At the GW (G₀W₀@r2SCAN) level, ZnSiS3 in R-3 shows a computed direct gap Eg,dir of 3.115 eV.
According to HSE, ZnCN2 in #122 has a computed direct gap Eg,dir of 5.297 eV.
At the HSE level, Ga3B4P7 in I-4m2 (-1% biaxial strain in the (100) plane) shows a computed direct gap Eg,dir of 0.924 eV, a strain energy per atom of 2.980 meV per atom and an average in-plane stress (σxx + σyy)/2 (tensile > 0) of -3.221 GPa.
At the GGA-PBEsol level, Al2PBi in #122 shows a computed direct gap Eg,dir of 0.830 eV.
According to AM05, KNa3Te2 in P-4m2 has a computed direct gap Eg,dir of 2.137 eV.
At the HSE level, GeSiC2 in P-4m2 (+2.4% biaxial strain in the (001) plane) shows a computed direct gap Eg,dir of 2.553 eV.
At the r2SCAN+D3(BJ)+SOC level, YSAt in #11 shows a computed direct gap Eg,dir of 2.610 eV.
According to r2SCAN+SOC, Li2BaGeSe2S2 in #42 has a computed direct gap Eg,dir of 2.184 eV.
Experimentally, Cs2PtBr6 (Fm-3m) has an optical gap of 1.88 eV (powder). According to GGA-PBEsol, vacancy-ordered double perovskite Cs2PtBr6 in Fm-3m has a computed direct gap Eg,dir of 1.282 eV.
According to rVV10, Sn2GeS3Se3 in #156 (remark: doubtful: the gap is so narrow that the bands may be crossed or inverted) has a computed direct gap Eg,dir of 0.474 eV.
According to HSE, InAl2GaP2Sb2 in Pm has a computed direct gap Eg,dir of 0.825 eV, a direction-averaged hole mass mh (harmonic mean) of 0.231 m₀, a polycrystalline shear modulus in the Voigt-Reuss-Hill approximation of 36.44 GPa, an E_Hill of 92.11 GPa, a νH of 0.264 and a Vickers hardness predicted by an empirical model of 5.503 GPa.
According to HSE, InBPSb in #160 (-1.5% uniaxial strain parallel to [0001]) has a computed direct gap Eg,dir of 1.214 eV.
According to HSE, LiSr2AuO4 in P4/mmm has a computed direct gap Eg,dir of 3.089 eV, a direction-averaged hole mass mh (harmonic mean) of 1.323 m₀, a polycrystalline shear modulus in the Voigt-Reuss-Hill approximation of 47.31 GPa, an E_Hill of 121.9 GPa, a C11 of 249.1 GPa and a C12 of 47.05 GPa.
At the GGA-PBEsol level, Al2BiSbO8 in #65 shows a computed direct gap Eg,dir of 0.396 eV.
According to HSE, MgCdZnS3 in Cm has a computed direct gap Eg,dir of 2.989 eV.
At the GLLB-SC level, Ti2Ge3C5 in P3m1 (on the lattice of Ti2Si3C5) shows a computed direct gap Eg,dir of 2.285 eV.